Calculated properties

A neutral missing Ir atom (V_Ir) (5-fold site) in La₂Ir₃NiP₄ in P4̄m2, no. 115 (40-atom cell, chemical potentials of the pure elements) was studied in vdW-DF2 (remark: doubtful: it includes the strain energy of another functional's geometry), where its formation energy E_f equals 1.49 eV.
Within HISS, Y3Cu2Al in P4/mmm is found to have a mean density of states in a window of roughly ±0.4 eV centred on EF of 0.485 states/eV per atom.
La-site K (K_La) (next to 1 Ca, 3 La and 12 Pt) in CaLa₃Pt₈ in Cm, no. 8 (site fraction 1/9) was studied in r²SCAN+SOC, where its mean density of states in a window of roughly ±0.4 eV centred on EF equals 0.539 states/eV per atom.
Within GAM, cubic Laves phase PuPt₂ is found to have a mean density of states in a window of roughly ±0.4 eV centred on EF of 2.355 states/eV per atom, a spin polarisation in the vicinity of the Fermi level of 77.48 % and a highest spin moment of any atom of 5.482 μB.
Within r2SCAN meta-GGA, SrGaSiH in P3m1, no. 156 is found to have an a-axis length of 4.166 Å and a cell parameter along the c axis of 4.990 Å. Experiment gives SrGaSiH (P3m1) a = 4.188, c = 5.003 Å (diffraction).
Within LDA (VWN), the (101) surface of BaFe2Si2 in I4/mmm (11.4 Å film) is found to have a mean density of states in a window of roughly ±0.2 eV centred on EF of 0.979 states/eV per atom, a spin polarisation in the vicinity of the Fermi level of -36.53 % and a highest spin moment of any atom of 1.601 μB.
Within PET-MAD-S 1.6 (machine-learned potential), a Mg₄Rh₂Ag₃(101̄0) slab in P3̄m1, no. 164 (slab thickness = 3.8 Å) is found to have a specific surface energy of 1.38 J/m^2.
an Al₅Se₈(001) slab in F4̄3m, no. 216 (slab thickness = 15.6 Å) was studied in HISS, where its workfunction equals 6.00 eV.
N-site C (C_N) (next to 3 Hf and 3 Zr) in ordered Hf₀.₃₇₅Zr₀.₆₂₅N in R3̄m, no. 166 (site fraction 1/16) was studied in N12, where its mean density of states in a window of roughly ±0.4 eV centred on EF equals 0.301 states/eV per atom.
La3Ag2Zn in P4/mmm was studied in DFT-LDA, where its mean density of states in a window of roughly ±0.2 eV centred on EF equals 1.049 states/eV per atom.
Within PBE0, K2MgH4Cr2O10 in P-1 is found to have a calculated largest Eg near the Fermi energy of 5.042 eV and a calculated electronic gap between occupied and empty levels of 5.042 eV.
a Ce₂Si₇(110) slab in Cmmm, no. 65 (slab thickness = 5.7 Å) was studied in HSE06 hybrid DFT (remark: doubtful: it includes the strain energy of another functional's geometry), where its specific surface energy equals 1.10 J/m^2.
Within WC, Sb substituting for S (site 1 of 3) in hexagonal Ga2S3 in P61 (1 in 18) (remark: doubtful: it includes the strain energy of another functional's geometry) is found to have an energy of substitution of 2.06 eV.
Li substituting for Mg in MgPt5As in P4/mmm (1 in 4) was studied in rSCAN (remark: doubtful: it includes the strain energy of another functional's geometry), where its energy of substitution equals 1.18 eV.
Within DFT (PBEsol), La-site Zr (Zr_La) in LaNiO₆At in P312, no. 149 (site fraction 1/6) is found to have a calculated electronic gap between occupied and empty levels of 0.000 eV.
Within MS-PBEl, Y2Pt3AuGa4 in P-4m2 is found to have a mean density of states in a window of roughly ±0.4 eV centred on EF of 0.508 states/eV per atom.
Within MN15-L, F-site O (O_F) (site 1 of 2) in AgBF₄ in Cmcm, no. 63 (site fraction 1/24) is found to have a total spin moment per cell of 1 μB and a highest spin moment of any atom of 0.358 μB.
A neutral missing Sb atom (V_Sb) in Rb₄Au₂SbBi in Amm2, no. 38 (supercell of 32 atoms) was studied in r2SCAN meta-GGA (remark: doubtful), where its total spin moment per cell equals 0.994 μB.
The (010) surface of Ba3NF3 in P21/m (8.0 Å film) was studied in r2SCAN meta-GGA, where its valence band maximum below the vacuum level equals 2.06 eV.
S-site P (P_S) (site 4 of 6) in ZrSn₃S₆Se₂ in P3m1, no. 156 (site fraction 1/18) was studied in DD-r²SCANH, where its calculated largest Eg near the Fermi energy equals 1.018 eV, its calculated electronic gap between occupied and empty levels equals 1.018 eV, its total spin moment per cell equals 1 μB and its highest spin moment of any atom equals 0.476 μB.
Within r²SCAN+SOC, C-site Si (Si_C) (site 4 of 4) in ordered Ta₀.₈₇₅Nb₀.₁₂₅C in P2/m, no. 10 (site fraction 1/16) (remark: doubtful: it includes the strain energy of another functional's geometry) is found to have an energy of substitution of 3.91 eV.
Within PBEsol+U, Gd substituting for Y in ThSi2-type YSi2 in I41/amd (1 in 10) is found to have a mean density of states in a window of roughly ±0.4 eV centred on EF of 0.434 states/eV per atom, a spin polarisation in the vicinity of the Fermi level of 0.15 %, a total spin moment per cell of 7.097 μB and a highest spin moment of any atom of 6.914 μB.
a TiNbMoCo(100) slab in Imm2, no. 44 (slab thickness = 8.0 Å) was studied in r2SCAN meta-GGA (remark: doubtful: the cells may differ in a second way, such as a distortion that only some of them made, so their differences needn't come from the stated change), where its net magnetization equals 0.32 μ_B/atom.
Zr₂AlSi₂ in C2/c, no. 15 was studied in HSE06 hybrid DFT (remark: doubtful: it includes the strain energy of another functional's geometry), where its formation energy per atom equals -0.81 eV atom⁻¹.